BaSr3Pt4Te4 (C2/m) was studied in r2SCAN meta-GGA, where its Debye temperature derived from elastic moduli equals 195.7 K.
Within PBEsol+SOC, the neutral uranium vacancy (VU) in UIrSi3 (I4mm) (25 atoms per supercell) (remark: doubtful) is found to have an electronic density of states near the Fermi level (within about 0.4 eV) of 1.040 states/eV per atom, a total spin moment per cell of 5.316 μ_B, a highest spin moment of any atom of 1.271 μ_B and a magnitude of the largest atomic orbital magnetic moment of 1.820 μ_B.
The (010) surface of BaSbAs (P21/m) (10.7 Å film) was studied in DFT (PBEsol), where its work function equals 3.27 eV.
Within r2SCAN meta-GGA, substitutional phosphorus on the selenium site (PSe) in Zn3SSe2 (I-4m2) (site fraction 1/10) is found to have a length of lattice vector a of 3.930 Å, a c-axis length of 16.66 Å, an average nearest-neighbor distance at the 4-coordinate dopant site of 2.301 Å and a ΔV/V (per-atom volumes) of -0.903 %.
Within r2SCAN meta-GGA, substitutional zirconium on the gallium site (ZrGa) in hexagonal GaN (site fraction 1/18) is found to have a length of lattice vector a of 3.223 Å, a c-axis length of 5.239 Å, an average nearest-neighbor distance at the 4-coordinate dopant site of 2.064 Å and a ΔV/V (per-atom volumes) of 3.109 %.
W3Mo4(110) surface (C2/m) (t_film = 8.6 Å) was studied in r2SCAN meta-GGA, where its theoretical band gap Eg equals 0.00 eV.
Experimentally, bulk SnTiO3 (R-3) has a band gap of 1.82 eV (powder, diffuse reflectance). SnTiO3(010) surface (P21/m) (t_film = 3.7 Å) was studied in r2SCAN+rVV10, where its theoretical band gap Eg equals 3.08 eV.
The (11-20) surface of SrCaAu2Ga2 (P-3m1) (9.1 Å film) was studied in HSE06 hybrid DFT, where its work function equals 3.31 eV.
Within vdW-DF2, S substituting for N (4-fold site) in Ba5TaN4F2 (Cm) (1 in 12) (remark: doubtful: it includes the strain energy of another functional's geometry) is found to have a substitution energy E_sub of -0.21 eV.
Within r2SCAN+SOC, ordered ScTe0.5S0.5(11-20) surface (P63/mmc) (t_film = 7.6 Å) (remark: doubtful: it includes the strain energy of another functional's geometry) is found to have a surface energy γ of 0.95 J/m².
Sc3TiN4 (Pm-3m) was studied in PET-OMat-S (machine-learned potential), where its Hill shear modulus equals 164.7 GPa, its Young's modulus E in the Hill approximation equals 389.3 GPa, its elastic stiffness coefficient c11 equals 415.2 GPa, its elastic stiffness coefficient c12 equals 98.63 GPa, its elastic stiffness coefficient c44 equals 169.1 GPa and its Poisson's ratio (Hill) equals 0.182.
YPt2Pd3(0001) surface (R-3m) (t_film = 21.1 Å) was studied in r2SCAN meta-GGA, where its work function equals 4.17 eV.